Computed values

In5As4Sb [Imm2] was studied in DFT-PBEsol, where its lowest optical-branch frequency at the BZ center (negative for an imaginary mode) equals 37.34 1/cm.
Within vdW-DF3-opt1, SnCdTe2 [P3m1, trigonal] is found to have a cell volume per atom of 32 Å³ per atom.
CsAgS [P-6m2, hexagonal] was studied in MACE-MPA-0 (machine-learned potential), where its cell volume per atom equals 31 Å³ per atom.
ZrAuCl6 [P-1, triclinic] was studied in MS0, where its N(E) within ~0.2 eV of EF equals 0.555 states/eV per atom.
KHBr2 [I4/mcm, tetragonal] was studied in DFT-PBEsol, where its lowest optical-branch frequency at the BZ center (negative for an imaginary mode) equals 37.15 1/cm, its mean electronic dielectric constant ε∞ equals 2.991, its n∞ (orientational average) equals 1.729 and its optical anisotropy Δn (ne − no) equals -0.205.
Within DFT (r2SCAN), CaZrSe2 [P63/mmc, hexagonal] is found to have a ρ_calc of 5.282 g/cm^3, an average nearest-neighbor distance of 2.818 Å, a lattice parameter along the a axis of 3.814 Å, a c of 14.44 Å and an average of the 6 shortest interatomic distances from the Ca site of 2.908 Å.
Within PET-OMAD-S (machine-learned potential), Ga2AlPBi2 [Imm2, orthorhombic] is found to have a ΔHf of 0.0 eV atom⁻¹.
ordered In0.375Ga0.375Al0.25N [R3m, rhombohedral] was studied in DFT-PBEsol, where its lowest optical-branch frequency at the BZ center (negative for an imaginary mode) equals 43.74 1/cm, its κl,avg (300 K) equals 50.98 W m⁻¹ K⁻¹, its lattice thermal conductivity perpendicular to the c axis at 300 K equals 63.97 W m⁻¹ K⁻¹, its c-axis lattice thermal conductivity at 300 K equals 25.00 W m⁻¹ K⁻¹ and its isotropic average of the lattice thermal conductivity tensor at 300 K in the absence of isotopic disorder equals 53.03 W m⁻¹ K⁻¹.
Within DFT (r2SCAN), AuLiCu2 [P4/mmm] is found to have an electron-phonon resistivity at 300 K of 4 μΩ·cm.
Within PET-OMAD-S (machine-learned potential), Si3CSn2 [Imm2] (+1.5% biaxial strain in the (100) plane) (remark: without LO-TO splitting) is found to have an ω_max(Γ) of 522 1/cm.
Cu2HgZrSe2Te2 [Fmm2, orthorhombic] (+2% biaxial strain in the (100) plane) was studied in DFT (r2SCAN), where its cell volume per atom equals 28 Å³ per atom.
Experimentally, unstrained CaTe (Fm-3m) has an optical gap of 4.1 eV. calcium monotelluride [P63/mmc, hexagonal] (+1% uniaxial strain along [1-100]) was studied in DFT (LDA), where its calculated Eg equals 1.3 eV.
Experimentally, unstrained LiNbO3 (R3c) has a smallest direct gap of 3.9 eV (single crystal, 298 K, direct transition). Within hybrid DFT (HSE06), ilmenite-type lithium metaniobate [R-3, rhombohedral] (-1% biaxial strain in the (11-20) plane) is found to have a calculated Eg^dir of 5.560 eV, a strain energy of 1.142 meV atom⁻¹ and an average in-plane stress (tensile positive) of -1.647 GPa.
Within HISS, TiPtCu [P4/nmm, tetragonal] (on the lattice of TiPtAu) is found to have a calculated Eg of 0.0 eV.
Au6TeSe6 [R-3m, rhombohedral] was studied in DFT-PBEsol, where its ΔHf equals 0.1 eV atom⁻¹.
Ga2SnI6 [R3, rhombohedral] was studied in SevenNet-0+D3(BJ) (machine-learned potential), where its bulk modulus K equals 14 GPa.
Within MACE-MPA-0 (machine-learned potential), TaRhCu2 [I-4m2, tetragonal] is found to have a lowest optical-branch frequency at the BZ center (negative for an imaginary mode) of 120.5 1/cm.
As measured, unstrained LaVO4 (I41/amd) has a = 7.458, c = 6.542 Å (X-ray diffraction). t-lanthanum orthovanadate (+1% uniaxial strain along [001]) was studied in DFT-PBEsol, where its lattice parameter along the a axis equals 7.405 Å, its c equals 6.558 Å, its ρ_calc equals 4.689 g/cm^3, its average nearest-neighbor distance equals 1.838 Å, its minimum distance from V to its nearest neighbors equals 1.716 Å and its largest V–ligand distance in the first coordination shell equals 1.716 Å.
BaMgAg2Al [Imm2, orthorhombic] was studied in DFT-PBEsol, where its N(E) within ~0.2 eV of EF equals 0.612 states/eV per atom, its ħω_p (directional average) equals 4.513 eV and its mean ρ0 × λ over crystal directions equals 14.90 10⁻¹⁶ Ω m².
Within DFT (r2SCAN), KHg2InSe4 [I222, orthorhombic] is found to have a static k value of 9.
Within mBEEF, vanadium(IV) telluride [P-3m1, trigonal] (+3.6% shear strain between [1-100] and [0001]) (remark: doubtful: the cells may be in different spin or electronic states, so their differences needn't come from the stated change) is found to have a magnetic moment per atom of 0.5 Bohr magnetons per atom.
Within DFT-PBEsol, MgYAuCu [F-43m] (remark: doubtful: two programs disagree under PBEsol) is found to have an electron-phonon resistivity at 300 K of 25 μΩ·cm.
Cu2ZnSiSSe3 [Cm, monoclinic] was studied in PBE0 (remark: without LO-TO splitting), where its ω_max(Γ) equals 475 1/cm.
In4Sb3Se [Pmm2, orthorhombic] was studied in hybrid DFT (HSE06) (remark: without LO-TO splitting), where its ω_max(Γ) equals 151 1/cm.